Calculated properties

When CuSrP (P63/mmc) is measured, a = 4.146, c = 8.376 Å (X-ray diffraction).
Task: estimate the DFT-r2SCAN result for CuSrP (space group #194).
Answer: mass per unit volume 4.872 g/cm³, average nearest-neighbor distance 2.641 angstrom, lattice parameter along the a axis 4.104 angstrom, cell length c 8.512 angstrom and mean bond length between the Sr site and its 12 nearest neighbours 3.185 angstrom